{"formula": "ordered Ge0.5Sn0.5O2(010)", "sg": "Cmmm, #65", "case": "film thickness 6.6 Å", "xc": "HSE06@PBE", "theoretical direct band gap [eV]": 2.881}
{"formula": "PtSn4(110)", "sg": "Ccce, #68", "case": "film thickness 11.2 Å", "xc": "r2SCAN+rVV10", "vacuum work function [eV]": 4.26, "experiment": "PtSn4 (orthorhombic PtSn4, Ccce): work function 4.7 eV (film, (010) face, photoemission secondary electron cut-off)"}
{"formula": "Zn3STe2(11-20)", "sg": "P3m1, #156", "case": "film thickness 6.2 Å", "xc": "PBEsol", "γ_surf [J m-2]": 0.31}
{"formula": "WP (tungsten phosphide)", "case": "film with its surfaces parallel to the (100) planes, roughly 11 Å in thickness, outermost P sites occupied by Sb", "xc": "LDA", "vacuum work function [eV]": 4.91}
{"formula": "YCl3", "sg": "P63/m", "xc": "PBE0", "theoretical electronic band gap [eV]": 6.15}
{"formula": "dhcp palladium", "case": "neutral V_Pd defect (site 2 of 2), 36-atom host supercell", "xc": "r2SCAN", "DOS within ~0.4 eV of EF [states/eV per atom]": 1.739}
{"formula": "BaPtZnGa(11-20)", "sg": "R3m, #160", "case": "film thickness 8.8 Å", "xc": "PBEsol", "theoretical electronic band gap [eV]": 0.00}
{"formula": "tetragonal zinc orthotitanate", "case": "Zr_Ti defect, 1 of 4 replaced", "xc": "LDA", "remark": "doubtful: it includes the strain energy of another functional's geometry", "ΔE_sub [eV]": -0.45}
{"formula": "SiP", "case": "Se substituting for P (site 3 of 3) in a sheet, 1 in 18", "xc": "PBE", "remark": "doubtful", "vacuum work function [eV]": 3.97}
{"formula": "ordered Sn0.5Si0.5O2", "sg": "Pmmm, #47", "xc": "PBEsol+D3(BJ)", "formation enthalpy [eV atom⁻¹]": -2.03}
{"formula": "Ta2NbC3(10-10)", "sg": "P-3m1, #164", "case": "film thickness 8.2 Å", "xc": "revPBE", "remark": "doubtful: it includes the strain energy of another functional's geometry", "γ_surf [J m-2]": 3.23}
{"formula": "ordered WGe0.5Si1.5(010)", "sg": "Amm2, #38", "case": "film thickness 6.9 Å", "xc": "PW91", "remark": "doubtful: it includes the strain energy of another functional's geometry", "γ_surf [J m-2]": 2.01}